{"compound": "lithium tungsten oxide-I", "method": "vdW-DF3-opt2", "formation enthalpy [eV per atom]": -2.41, "observed": "formation enthalpy -1603 kJ/mol, or -2.373 eV/atom"}
{"compound": "jacobsite (Mn ferrite)", "method": "rev-vdW-DF2", "C33 [GPa]": 202, "C44 [GPa]": 65.1, "C66 [GPa]": 65.1}
{"compound": "chalcopyrite zinc silicon arsenide", "method": "HSEsol", "electronic contribution to the dielectric constant": 10.3, "observed": "electronic permittivity 10.308 (in the basal plane)"}
{"compound": "quartz-type gallium orthoarsenate", "method": "revTPSS", "lattice parameter a [angstrom]": 5.063, "cell length c [angstrom]": 11.580, "observed": "a = 5 Å (low quartz type)"}
{"compound": "URu2Si2", "space_group": "I4/mmm", "method": "hybrid DFT (HSE06)", "V/N [Å³ per atom]": 16.4, "observed": "volume 16.40 Å³/atom (diffraction)"}
{"compound": "D024 TiNi3", "method": "hybrid DFT (HSE06)", "lattice parameter a [angstrom]": 5.037, "cell length c [angstrom]": 8.245, "observed": "a = 5.101, c = 8.307 Å (D0_24)"}
{"compound": "zinc-blende cadmium sulphide", "method": "r²SCANh", "bulk modulus [GPa]": 62, "observed": "CdS (P63mc): bulk modulus 59 GPa"}
{"compound": "C15 NdIr2", "method": "r²SCANh", "V/N [Å³ per atom]": 18.5, "observed": "volume 18.33 Å³/atom (diffraction)"}
{"compound": "Ca2ZnSi2O7", "space_group": "P-421m", "method": "r²SCAN0", "remark": "of the electrons alone, at long wavelengths", "optical index n": 1.64, "birefringence": 0.00770, "observed": "refractive index 1.6624 (hardystonite, at 589 nm, along c)"}
{"compound": "CsYZnSe3", "space_group": "Cmcm", "method": "revPBE+D3", "formation enthalpy [eV per atom]": -1.41}
{"compound": "zinc(II) oxide", "method": "hybrid DFT (HSE06)", "formation enthalpy [eV per atom]": -1.54, "observed": "formation enthalpy -83.2 kcal/mol (wurtzite)"}
{"compound": "LaAu", "space_group": "#62", "method": "HSEsol", "V/N [Å³ per atom]": 26.9}
{"compound": "C14 ScMn2", "space_group": "P63/mmc", "method": "RPBE", "formation enthalpy [eV per atom]": -0.13}
{"compound": "beta-silver(I) molybdate", "method": "r²SCAN+D3", "remark": "D3 may have made this false; the highest of several", "longitudinal-optical (LO) phonon frequency at the Brillouin zone center [cm-1]": 866}
{"compound": "Bi6Cu3S10I", "space_group": "#62", "method": "r²SCAN, corrected for spin-orbit coupling", "formation enthalpy [eV per atom]": -0.30}
{"compound": "Cu3Au-type HfRh3", "method": "LAK", "V/N [Å³ per atom]": 15.7, "observed": "volume 14.96 Å³/atom (diffraction)"}
{"compound": "Heusler Co2TiGa", "method": "PET-OMATPES (a learned potential that was trained on r²SCAN), at its own relaxed structure and not DFT's", "formation enthalpy [eV per atom]": -0.51, "observed": "formation enthalpy -217 kJ/mol, or -0.562 eV per atom (give or take 0.027, at 298 K, by direct synthesis calorimetry)"}
{"compound": "BaCoF4", "space_group": "Cmc21", "method": "r²SCAN0", "computed electronic band gap [eV]": 6.77}
{"compound": "Zn2MoO4(TeO3)", "space_group": "#4", "method": "HSEsol", "formation enthalpy [eV per atom]": -1.60}
{"compound": "pyrite iron(II) disulfide", "space_group": "#205", "method": "RPBE", "C33 [GPa]": 368, "C44 [GPa]": 106, "C66 [GPa]": 106, "observed": "C44 105.4 GPa (pyrite, single crystal, 298 K)"}
{"compound": "C14 TiCr2", "space_group": "P63/mmc", "method": "revPBE+D3", "isotropic modulus of rigidity [GPa]": 81.0, "Young's modulus of a randomly oriented polycrystal [GPa]": 216, "orientation-averaged Poisson's ratio": 0.333, "C11 [GPa]": 348, "C12 [GPa]": 150, "C13 [GPa]": 156}
{"compound": "Li2EuGeS4", "space_group": "I-42m", "method": "AM05", "V/N [Å³ per atom]": 20.0}
{"compound": "manganese bismuth telluride", "space_group": "#166", "method": "HSE06+D3", "remark": "D3 may have made this false", "V/N [Å³ per atom]": 29.8, "observed": "volume 31.69 Å³/atom (diffraction)"}
{"compound": "Y-211 (Y211)", "method": "hybrid DFT (HSE06)", "computed lowest direct bandgap [eV]": 3.78}